First-principles data

1. rhombohedral rubidium cadmium phosphide (Rb4CdP2) in R-3m, rhombohedral: HSE06 theoretical least direct gap 1.51 eV
2. CsSiI3 in R3m: HSE06 theoretical least direct gap 0.67 eV
3. tetragonal rubidium zirconium arsenide (Rb2ZrAs2) in I-42d, tetragonal: HSE06 theoretical least direct gap 1.63 eV
4. monoclinic TiGe2OF6 in C2, monoclinic: HSE06 theoretical least direct gap 4.86 eV
5. monoclinic CsSb5Te8 in C2/m, monoclinic: HSE06 theoretical least direct gap 0.86 eV
6. LiSnBr3 in Cm: HSE06 theoretical least direct gap 3.28 eV
7. orthorhombic lead tin sulfide (PbSnS2) in Pmc21, orthorhombic: HSE06 theoretical least direct gap 1.39 eV
8. triclinic yttrium copper oxide (Y3CuO6) in P-1, triclinic: r²SCANh theoretical least direct gap 2.22 eV, density 5.54 g/cm³
9. orthorhombic Zn2SbN3 (zinc antimony nitride) in Imm2, orthorhombic: HSE06 theoretical least direct gap 0.98 eV; vs measured: Zn2SbN3 (alloy, P63mc): band gap 1.55 eV (film, 4.25 K, near-band-edge photoluminescence)
10. monoclinic Sr3Pb5TeBr14 in Cm, monoclinic: HSE06+D3 theoretical least direct gap 2.60 eV, density 6.12 g/cm³, energy above competing phases 15 meV/atom
11. rhombohedral lithium lead telluride (Li2Pb2Te3) in R-3m, rhombohedral: HSE06 theoretical least direct gap 1.68 eV
12. rhombohedral lanthanum ferrite: r²SCAN+U theoretical least direct gap 2.76 eV
13. tetragonal potassium thallium fluoride (KTl2F3) in I4/mmm, tetragonal: HSE06 theoretical least direct gap 3.84 eV
14. Ba4AsNTe in I4mm: HSE06 theoretical least direct gap 1.02 eV
15. trigonal Sn3TeI2Br2 in P-3m1, trigonal: HSE06 theoretical least direct gap 1.54 eV
16. hexagonal lead praseodymium chloride (PbPrCl5) in P-6m2, hexagonal: r²SCAN+rVV10 (remark: 4f levels left out) theoretical least direct gap 3.04 eV
17. triclinic lithium beryllium gallium sulfide (LiBe3GaS5) in P1, triclinic: HSE06 theoretical least direct gap 4.63 eV
18. orthorhombic sodium tin vanadium oxide (NaSnVO4) in Cmcm, orthorhombic: HSE06 theoretical least direct gap 2.76 eV
19. Ba2CaTi3O9 in Pmm2: HSE06 theoretical least direct gap 4.00 eV
20. hexagonal cesium holmium sulfide (CsHoS2) in P63/mmc, hexagonal: HSE06 (remark: 4f levels left out) theoretical least direct gap 3.68 eV
21. RbPH2 in P21/m: HSE06 theoretical least direct gap 2.93 eV, density 2.09 g/cm³, energy above competing phases -47 meV/atom
22. orthorhombic LiSbO3 (lithium antimonate) in Pnma, orthorhombic: HSE06 theoretical least direct gap 3.99 eV
23. trigonal KMoAsO6 in P312, trigonal: HSE06 theoretical least direct gap 2.92 eV
24. KLiZnSe2 in I-4m2: HSE06 theoretical least direct gap 2.92 eV